DFT results

According to HSE06+D3, iridarsenite (iridium diarsenide) in P2₁/c has a theoretical minimum direct band gap of 1.79 eV.
At the HSE06+D3 level, cubic mercury difluoride shows a theoretical minimum direct band gap of 2.90 eV.
According to HSE06 hybrid DFT, high-temperature Ru₂Ge₃ (on the r2SCAN structure) has a theoretical minimum direct band gap of 0.78 eV. In the lab, it shows a band gap of 0.34 eV (tetragonal high-temperature phase, high-temperature phase, gap derived from resistivity, resistivity vs temperature).
At the PBE0 level, cobalt monoboride (CoB) in Pnma shows a theoretical minimum direct band gap of 0.54 eV.
According to r2SCANh, strontium lithium aluminum nitride (LiSrAl₃N₄) in P1̄ has a theoretical minimum direct band gap of 4.37 eV.
According to r2SCANh, BaLa₂In₂Se₇ in Pbam (on the r2SCAN+rVV10 structure) has a theoretical minimum direct band gap of 1.68 eV.
According to r2SCAN meta-GGA, B1 manganous oxide has a theoretical minimum direct band gap of 2.32 eV.
According to HSEsol, Na₂Zn₃(SeO₃)₄ in C2/c has a theoretical minimum direct band gap of 5.32 eV.
At the AM05 level, Sm₄GaSbS₉ in Aea2 (remark: 4f levels left out) shows a theoretical minimum direct band gap of 2.17 eV. Experiment gives Sm4GaSbS9 (Aea2) an optical gap of 2.23 eV (orthorhombic).
According to HSE06 hybrid DFT, monoclinic nickel tungsten oxide has a theoretical minimum direct band gap of 4.19 eV. Experiment gives NiWO4 (P2/c) a smallest direct gap of 3.0 eV (nanostructure, UV-Vis-NIR absorbance).
At the G0W0 from HSE06 level, Bi12TiO20 in I23 (on the r2SCAN structure) shows a theoretical minimum direct band gap of 4.45 eV.
According to B3LYP, antifluorite Li2Te in Fm-3m has a theoretical minimum direct band gap of 4.46 eV.
At the LC-ωPBE level, spinel Er₂CdS₄ (on the r2SCAN structure) (remark: 4f levels left out) shows a theoretical minimum direct band gap of 6.96 eV. Experiment gives Er2CdS4 (Fd-3m) an optical gap of 1.8 eV (spinel, approximate, optical absorption).
According to DFT (PBE), Cs2Hg3I8 in Cm (remark: it relaxed far from the starting structure) has a theoretical minimum direct band gap of 1.81 eV.
At the HSEsol level, calcite-type magnesium carbonate shows a theoretical minimum direct band gap of 7.73 eV.
At the B3LYP level, rock-salt silver monobromide in Fm3̄m (on the r2SCAN structure) shows a theoretical minimum direct band gap of 4.05 eV. When AgBr (phase not stated) is measured, the smallest direct gap is 4.44 eV (4.2 K, exciton peak plus binding energy, optical absorption).
At the PBE0 level, spinel MnFe2O4 in Fd-3m shows a theoretical minimum direct band gap of 2.37 eV.
At the B3LYP level, SrCrO4 in P21/c (on the r2SCAN structure) shows a theoretical minimum direct band gap of 4.61 eV.
At the HLE17 level, Cs₂ZnGe₃Se₈ in P2₁2₁2₁ (on the r2SCAN+rVV10 structure) shows a theoretical minimum direct band gap of 1.80 eV. Experimentally, Cs2ZnGe3Se8 (P212121) has a band gap of 2.31 eV (orthorhombic).
According to G0W0 from r2SCAN, rhombohedral B4C in R-3m (on the r2SCAN structure) has a theoretical minimum direct band gap of 2.68 eV. As measured, it has a band gap of 2.09 eV (optical measurements).
According to DFT-LDA, NbFeSb in F-43m has a theoretical minimum direct band gap of 1.27 eV.
According to GLLB-SC, K2CuIn3Se6 in C2/c (on the r2SCAN+rVV10 structure) has a theoretical minimum direct band gap of 2.16 eV.
According to HSE06, corrected for spin-orbit coupling, BaHgSe2 in Pmc21 has a theoretical minimum direct band gap of 1.57 eV. Experiment gives BaHgSe2 (Pmc21) a band gap of 1.56 eV (optical diffuse reflectance spectroscopy).
According to B3LYP, LaCuOS in P4/nmm has a theoretical minimum direct band gap of 3.21 eV. Measurements on it find a band gap of 3.1 eV.
At the r2SCAN0 level, Li₂SO₄·H₂O in P2₁ shows a theoretical minimum direct band gap of 8.89 eV.
At the r2SCAN meta-GGA level, half-Heusler GdPdBi shows a theoretical minimum direct band gap of 0.21 eV. In experiments on it, the band gap is 0.07 eV (polycrystal, thermal activation of resistivity above room temperature).
According to HSE06+D3, delafossite copper(I) chromite has a theoretical minimum direct band gap of 3.57 eV. Measurements on it find a smallest direct gap of 3.24 eV (powder, 295 K, diffuse reflectance).
According to DFT (PBEsol), corrosive sublimate (HgCl₂) in Pnma (remark: it relaxed far from the starting structure) has a theoretical minimum direct band gap of 2.74 eV. When it is measured, the band gap is 4.4 eV.
At the DFT (PBEsol) level, CsErZnTe₃ in Cmcm (remark: 4f levels left out) shows a theoretical minimum direct band gap of 1.26 eV. Experiment gives it a band gap of 2.12 eV (orthorhombic, approximate).
According to BLYP, SnGeS₃ in P2₁/c (remark: it relaxed far from the starting structure) has a theoretical minimum direct band gap of 1.81 eV. When it is measured, the band gap is 2.23 eV.
At the HSE06 hybrid DFT level, alpha-manganese(II) molybdate in C2/m shows a theoretical minimum direct band gap of 3.81 eV.
According to mTASK, spinel zinc iron oxide in Fd3̄m (on the r2SCAN+U structure) has a theoretical minimum direct band gap of 2.28 eV. When it is measured, the smallest direct gap is 2.3 eV (spinel, optical).